Computed values

intermetallic Ti3Ni3Al2 (Pm), +1% uniaxial strain along [001] by PET-OMat-S (machine-learned potential) → volume 13.8 Å³/atom
AgCu2Ga (F-43m) by GGA-PBE → volume 14.4 Å³/atom
sodium arsenide (NaAs) (P212121) by GGA-PBEsol → volume 23.9 Å³/atom
PbSiGe2 (P3m1), -0.75% biaxial strain in the (0001) plane by PET-MAD-S 1.6 (machine-learned potential) → volume 26.1 Å³/atom
CrVO4 (P-421m) by GGA-PBE → volume 9.9 Å³/atom; vs expt.: CrVO4 (Cmcm): volume = 11.38 Å³/atom (diffraction)
stumpflite (PtSb) by PET-OMAD-S (machine-learned potential) → volume 20.6 Å³/atom; vs expt.: volume = 20.10 Å³/atom (diffraction)
intermetallic DyFePd4 (P-6m2) by GGA-PBEsol → volume 17.0 Å³/atom
rock-salt barium selenide (Fm-3m), +0.8% biaxial strain in the (001) plane by GGA-PBE → volume 37.6 Å³/atom; vs expt.: unstrained BaSe (Fm-3m): volume = 35.94 Å³/atom (diffraction)
zirconium tin sulfide (ZrSn3S8) (R-3m), -1% uniaxial strain along [0001] by PET-OMat-S (machine-learned potential) → volume 24.2 Å³/atom
Mo3CB2 (Amm2) by GGA-PBEsol → volume 10.8 Å³/atom
CSi7 (P3m1) by GFN1-xTB (tight binding) → volume 19.3 Å³/atom
alumina (R-3) by GGA-PBEsol → volume 9.1 Å³/atom; vs expt.: Al2O3 (R-3c): volume = 8.49 Å³/atom (diffraction)
indium strontium vanadium oxide (InSr2VO6) (P4/mmm) by GGA-PBEsol → volume 12.8 Å³/atom
In4P2AsSb (R3m) by SevenNet-l3i5 (machine-learned potential) → volume 29.6 Å³/atom
tantalum niobium oxide (TaNbO5) (I4mm) by PET-OMAD-S (machine-learned potential) → volume 18.8 Å³/atom
GeSi2 (P-3m1) by PET-OMat-S (machine-learned potential) → volume 21.4 Å³/atom
tungsten trioxide (Pm-3m) by DFT-LDA → volume 13.6 Å³/atom; vs expt.: WO3 (P21/c): volume = 13.22 Å³/atom (diffraction)
Ga3Al4PAs6 (Cm), -2% biaxial strain in the (100) plane by GFN1-xTB (tight binding) → volume 21.9 Å³/atom
InGaN2 (Pmn21), +1% biaxial strain in the (001) plane by GFN1-xTB (tight binding) → volume 15.1 Å³/atom
intermetallic PtFe (Pm-3m) by BLYP (remark: not the ground state) → volume 15.1 Å³/atom; vs expt.: PtFe (P4/mmm): volume = 13.80 Å³/atom (diffraction)
rock-salt YBi (Fm-3m) by MACE-MPA-0 (machine-learned potential) → volume 32.0 Å³/atom
intermetallic Au2CuSn3 (Cmc21) by GGA-PBE → volume 22.3 Å³/atom
full-Heusler Co2MnGa, +3% uniaxial strain along [110] by GGA-PBEsol → volume 11.3 Å³/atom
Ca2Pb3Sn3 (P-4m2), -0.75% biaxial strain in the (001) plane by PET-OMAD-S (machine-learned potential) → volume 27.2 Å³/atom